First-principles data

Al1 In1 P1 Sb1 [R3m], (0001) biaxial strain, ε∥ = +2%, ε⊥ = 0 | HSE06 | computed lowest direct bandgap 0.501 eV
Mg1 O2 Sn1 [P21/m] | PBE+D3(BJ) | computed lowest direct bandgap 2.358 eV
cesium magnesium tribromide [P63/mmc], lattice parameters set to CsCdBr3 values | PBEsol | computed lowest direct bandgap 3.968 eV
cubic lead hafnate | HSE06@PBE | computed lowest direct bandgap 3.517 eV [experimental value: PbHfO3 (perovskite, Pbam): band gap = 3.4 eV (optical measurement)]
PbSb2O6-type strontium metaantimonate [P-31m] | LAK | computed lowest direct bandgap 4.059 eV
lead tetrafluoride [I4/mmm], lattice parameters set to SnF4 values | PBE0 | computed lowest direct bandgap 4.784 eV
hafnium tetrabromide [P-43m] | HSE06@PBE | computed lowest direct bandgap 5.486 eV
Ga1 K2 Na1 P2 [Ibam], uniaxial [010] strain of -1.5% | PBE | computed lowest direct bandgap 1.349 eV
ordered ZnSe0.5Te0.5 [P3m1] | PBEsol | computed lowest direct bandgap 0.498 eV [experimental value: ZnSe0.5Te0.5 (alloy, F-43m): band gap = 2.12 eV]
F6 In1 K1 Rb2 [Fm-3m] | TASK | computed lowest direct bandgap 8.580 eV
Pb2 S1 Se1 Te2 Zn2 [P3m1] | HSE06@PBE | computed lowest direct bandgap 1.791 eV
indium(III) fluoride [Pm-3m], -3% isotropic strain within the (110) plane | PW91 | computed lowest direct bandgap 4.147 eV [experimental value: unstrained InF3 (R-3c): band gap = 8.2 eV]
K1 O6 Sc1 Zr2 [P4/mmm] | PBE | computed lowest direct bandgap 1.981 eV
Cd1 Mg1 Te4 Zn2 [Cm], (001) biaxial strain, ε∥ = +1.5%, ε⊥ = 0 | GLLB-SC | computed lowest direct bandgap 1.982 eV
cubic perovskite LAO, uniaxial [110] strain of -1.5% | PBE+D4 | computed lowest direct bandgap 3.491 eV [experimental value: unstrained LaAlO3 (perovskite, R-3c): band gap = 5.6 eV]
B8 beryllium selenide | HSE06 | computed lowest direct bandgap 3.296 eV [experimental value: BeSe (zincblende, F-43m): smallest direct gap = 5.5 eV (direct gap at zone centre)]
2H-tungsten disulphide [P63/mmc] | HSE06@PBE | computed lowest direct bandgap 2.293 eV [experimental value: smallest direct gap = 1.98 eV (300 K, A exciton transition energy, exciton binding not added)]
Ge1 Hf2 N4 [Pm] | HSE06@PBE | computed lowest direct bandgap 2.393 eV
Al2 As1 Ga2 N3 [Fmm2] | HSE06@PBE | computed lowest direct bandgap 1.631 eV
B-alpha cesium tin triiodide | GW (G₀W₀@PBE) | computed lowest direct bandgap 0.819 eV
alpha-quartz silicon dioxide | PBEsol | computed lowest direct bandgap 5.918 eV [experimental value: SiO2 (P42/mnm): optical gap = 8.75 eV (single crystal, 290 K, optical absorption threshold)]
ZrSiC2 [P63mc], +2% biaxial strain in the (0001) plane | HSE06 | computed lowest direct bandgap 1.677 eV
ordered W0.25Mo0.75O3 [Pm] | HSE06@PBE | computed lowest direct bandgap 3.938 eV
Al2 Ga1 In1 Se6, free-standing 2D crystal, +1.2% in-plane biaxial strain | PBE+D3(BJ) | computed lowest direct bandgap 0.673 eV
Al1 As4 B3 [P-43m], lattice parameters set to AlB3P4 values | TPSS | computed lowest direct bandgap 0.797 eV
β-silicon nitride, uniaxial ε_[0001] = +2.4%, ε⊥ = 0 | HSE06@PBE | computed lowest direct bandgap 5.600 eV [experimental value: unstrained Si3N4 (γ, spinel, Fd-3m): band gap = 5.05 eV]
ordered Sc0.5Al0.5N [C2/m], +1.6% isotropic strain within the (010) plane | B3LYP | computed lowest direct bandgap 3.277 eV
4H-silicon carbide [P63mc], +1.6% isotropic strain within the (11-20) plane | PBE+rVV10L | computed lowest direct bandgap 3.150 eV [experimental value: unstrained SiC (cubic, F-43m): smallest direct gap = 6.0 eV (300 K)]
ordered Cd0.5Zn0.5Te [R3m], +2% isotropic strain within the (0001) plane | HSE06@PBE | computed lowest direct bandgap 1.240 eV
Ba1 O9 Sn3 Sr2 [P4/mmm], uniaxial [110] strain of +0.8% | mBJ | computed lowest direct bandgap 3.143 eV
beta-zinc pyrovanadate | HSE06 | computed lowest direct bandgap 3.925 eV
y-yttrium pyrosilicate, uniaxial [100] strain of +1% | revPBE | computed lowest direct bandgap 5.583 eV